* wurtzite AlN co-doped with In (8.33% of cation sites) and Lu (8.33% of cation sites), stress-free, one quasi-random Al40In4Lu4N48 cell: r²SCAN+rVV10 (remark: not checked against measurements) a-axis length 3.188 angstrom, unit-cell edge c 5.078 angstrom
* random zinc-blende GaAs0.25Sb0.75 alloy: r2SCAN cell parameter a 6.015 angstrom, mean As-Ga bond length 2.497 angstrom, mean Ga-Sb bond length 2.643 angstrom
* wurtzite Al0.75Sc0.25N with Zn on 2.08% of the cation sites and Zr on 2.08% of the cation sites, stress-free, one quasi-random Al34Sc12ZrZnN48 cell: r2SCAN (remark: not checked against measurements) a-axis length 3.236 angstrom, unit-cell edge c 5.029 angstrom
* Ge-alloyed polar Pca2₁ Hf0.5Zr0.5O2 with Ge on 6.25% of cation sites, (111) film at -2% biaxial strain, one quasi-random Hf15Zr15Ge2O64 cell: r²SCAN+rVV10 (remark: not checked against measurements) a-axis length 5.239 angstrom, cell length b 4.980 angstrom, unit-cell edge c 5.018 angstrom
* vacancy-compensated Ca-doped wurtzite Al0.75Sc0.25N (Ca on 18.8% of cation sites, vacancies on 6.25% of N sites), stress-free, one quasi-random Al27Sc12Ca9N45 cell: r2SCAN (remark: not checked against measurements) a-axis length 3.495 angstrom, unit-cell edge c 4.587 angstrom
* cubic (zinc blende) GaN with 6.25 cation% substitutional Zn and compensating N vacancies (2.08% of N sites), stress-free, one quasi-random Ga45Zn3N47 cell: r²SCAN+rVV10 (remark: not checked against measurements) a-axis length 4.504 angstrom
* HfO2:(La,Ta) in the polar Pca2₁ phase, on 6.25% and 6.25% of cation sites respectively, (001) film at +2% biaxial strain, one quasi-random Hf28La2Ta2O64 cell: r2SCAN (remark: not checked against measurements) a-axis length 5.379 angstrom, cell length b 5.171 angstrom, unit-cell edge c 5.045 angstrom
* rs-Al0.75Sc0.25N with 6.25% Si and 2.08% charge-compensating vacancies on the cation sites, stress-free, one quasi-random Al32Sc12Si3N48 cell: r2SCAN (remark: not checked against measurements) a-axis length 4.167 angstrom
* LiPdH (P4/mmm): RPBE unit cell dimension a 2.820 angstrom, unit-cell edge length c 4.021 angstrom
* ZrO2:(La,Nb) in the polar Pca2₁ phase, on 12.5% and 12.5% of cation sites respectively, stress-free, one quasi-random Zr24La4Nb4O64 cell: PBEsol (remark: not checked against measurements; the polar phase is strongly distorted) a-axis length 5.344 angstrom, cell length b 5.114 angstrom, unit-cell edge c 5.160 angstrom
* wurtzite AlN co-doped with Mg (12.5% of cation sites) and Ti (12.5% of cation sites), stress-free, one quasi-random Al36Mg6Ti6N48 cell: r2SCAN (remark: not checked against measurements) a-axis length 3.173 angstrom, unit-cell edge c 4.994 angstrom
* wurtzite Al0.67Sc0.33N doped with 12.5% In on the cation sites, stress-free, one quasi-random Al26Sc16In6N48 cell: LDA (remark: not checked against measurements) a-axis length 3.289 angstrom, unit-cell edge c 5.034 angstrom
* polar o-phase of ZrO2 (Pca2₁), (011) film at -3% biaxial strain: r²SCAN+rVV10 (remark: not checked against measurements) a-axis length 5.113 angstrom, cell length b 5.075 angstrom, unit-cell edge c 5.071 angstrom
* SnO2 (rutile), stress-free, space group P42/mnm, the ideal rutile cell's axes a ≤ b: r²SCAN+rVV10 unit-cell dimension a 4.747 angstrom, unit-cell dimension b 4.747 angstrom, cell parameter along the c axis 3.201 angstrom, V/f.u. 36.07 Å^3
* wurtzite AlN co-doped with Zn (16.7% of cation sites) and Ge (16.7% of cation sites), stress-free, one quasi-random Al32Zn8Ge8N48 cell: PBEsol (remark: not checked against measurements) a-axis length 3.136 angstrom, unit-cell edge c 5.068 angstrom
* zinc-blende-type GaN alloyed with Gd at a cation fraction of 25%, stress-free, one quasi-random Ga36Gd12N48 cell: LDA (remark: not checked against measurements) a-axis length 4.648 angstrom
* HfBe2 (P6/mmm): r2SCAN (remark: the lattice has imaginary phonons at 295 K in one or more functionals) unit cell dimension a 3.778 angstrom, unit-cell edge length c 3.170 angstrom [lab value: a = 3.788, c = 3.168 Å (AlB2 type)]
* perovskite phase of KTaO3, (001) film at +3% biaxial strain, space group Amm2, pseudocubic axes a ≤ b: r²SCAN+rVV10 (remark: not checked against measurements) unit-cell dimension a 4.101 angstrom, unit-cell dimension b 4.101 angstrom, cell parameter along the c axis 3.927 angstrom, V/f.u. 66.06 Å^3, mean angle subtended at a shared anion by adjacent octahedral cations 172.0 °
* cubic (zinc blende) GaN with 12.5 cation% substitutional Mg and compensating N vacancies (4.17% of N sites), stress-free, one quasi-random Ga42Mg6N46 cell: r²SCAN+rVV10 (remark: not checked against measurements) a-axis length 4.533 angstrom
* wurtzite GaN co-doped with Ca (4.17% of cation sites) and Zr (4.17% of cation sites), stress-free, one quasi-random Ga44Ca2Zr2N48 cell: LDA (remark: not checked against measurements) a-axis length 3.195 angstrom, unit-cell edge c 5.167 angstrom
* wurtzite GaN with In on 33.3% of the cation sites, (0001) film at +2% biaxial strain, one quasi-random Ga32In16N48 cell: LDA (remark: not checked against measurements) a-axis length 3.333 angstrom, unit-cell edge c 5.248 angstrom
* h-Al2Ti, with the a axis shorter than b: r2SCAN unit cell dimension a 3.9137 angstrom, unit cell dimension b 12.0748 angstrom, unit-cell edge length c 3.9914 angstrom [lab value: a = 3.959, b = 12.094 Å (diffraction, on the paper's own axes)]
* wurtzite AlN co-doped with B (4.17% of cation sites) and Lu (4.17% of cation sites), stress-free, one quasi-random Al44B2Lu2N48 cell: PBEsol (remark: not checked against measurements) a-axis length 3.115 angstrom, unit-cell edge c 4.976 angstrom
* scandium-doped wurtzite AlN (33.3% of cation sites) with dopants only in alternate basal planes, stress-free, Al32Sc16N48 cell: LDA a-axis length 3.231 angstrom, unit-cell edge c 5.005 angstrom